Calculated properties

DFT (r2SCAN) run on Cd2Zn4S3Te2Se (Cm) finished: calculated Eg = 0.8 eV
DFT (PBEsol) run on YAlIn2 (P4/mmm) finished: calculated Eg = 0.0 eV
GLLB-SC run on SiGe (R-3m) finished: calculated Eg = 0.7 eV [experiment: Si0.5Ge0.5 (alloy, amorphous): optical gap 1.45 eV (film, hydrogenated a-Si,Ge:H, about 50 at.% Ge, glow discharge, Tauc plot)]
DFT-LDA run on GePtS2Se2 (P2/m), sheet, 2 layers finished: calculated Eg = 0.8 eV
PW91 run on Co2 Ge2 Ni1 (P3m1, no. 156), (11-20) surface, 5.7 Å thick layer finished: calculated Eg = 0.0 eV
BLYP run on epsilon-FeSi (P2_13, no. 198) finished: calculated Eg = 0.2 eV [experiment: band gap 0.05 eV (B20, at low temperature, approximate)]
r²SCAN+D4 run on In4TeSeS2 (Cm) finished: calculated Eg = 1.0 eV
rVV10 run on ZrTiN2 (P4/mmm) finished: calculated Eg = 0.0 eV
PBE+D3(BJ) run on In1 P1 finished: calculated Eg = 0.4 eV [experiment: band gap 1.34 eV (298 K)]
DFT (PBEsol) run on Zr2Ti2Te3Se5, sheet finished: calculated Eg = 0.0 eV
HSE06@PBE run on In2TeSe (Cm), sheet, 2 layers finished: calculated Eg = 1.5 eV
PBE0@PBE run on Ge2 Se1 Te1 (P2_1/m, no. 11), 2D sheet, N = 2 layers (remark: doubtful: the cells may differ in a second way, such as a distortion that only some of them made, so their differences needn't come from the stated change) finished: calculated Eg = 1.3 eV
revPBE run on Sc3In2N5 (I4/mmm) finished: calculated Eg = 0.5 eV
HSE06@PBE run on tetragonal LiInO2, (001) surface, 7.0 Å thick layer finished: calculated Eg = 2.3 eV [experiment: bulk LiInO2 (tetragonal, I41/amd): band gap 4.0 eV (powder, UV-vis diffuse reflectance)]
DFT (PBE) run on Li1 Nb1 O6 Sc2 (Pm, no. 6) finished: calculated Eg = 3.8 eV
DFT (PBE) run on Ni3 Pd2, (100)-oriented slab, ~7 Å slab cut parallel to {211} of the cubic parent structure, with In occupying the outermost Pd sites finished: calculated Eg = 0.0 eV
PBE+D3(BJ) run on rhombohedral BiI3 (R-3, no. 148), 2D sheet, 1-layer finished: calculated Eg = 2.6 eV [experiment: BiI3 (6-layer polytype, R-3): band gap 2.8 eV (film, 1 layer, scanning tunnelling spectroscopy)]
PW91 run on Mo1 Se1 Te3 W1 (C2/m, no. 12) finished: calculated Eg = 0.7 eV
HSE06@PBE run on β-InSe (P63/mmc) finished: calculated Eg = 1.0 eV [experiment: band gap 1.34 eV (12 K, photoluminescence)]
HSE06@PBE run on YInSi2O7 (C2) finished: calculated Eg = 5.2 eV
MS2 run on Al1 Ca1 Si1, (11-20)-oriented slab, thickness: approx. 10 Å, indexing: ordered cell finished: calculated Eg = 0.0 eV
HSEsol run on CdHgSeTe (P3m1) finished: calculated Eg = 0.0 eV
HSE06@PBE run on Cd1 Hg1 S2 (Pmn2_1, no. 31), (100) surface, 4.2 Å thick layer finished: calculated Eg = 2.8 eV
DFT (PBEsol) run on Al3 As1 In2 P4 (R3m, no. 160), (11-20) surface, 4.0 Å thick layer finished: calculated Eg = 2.0 eV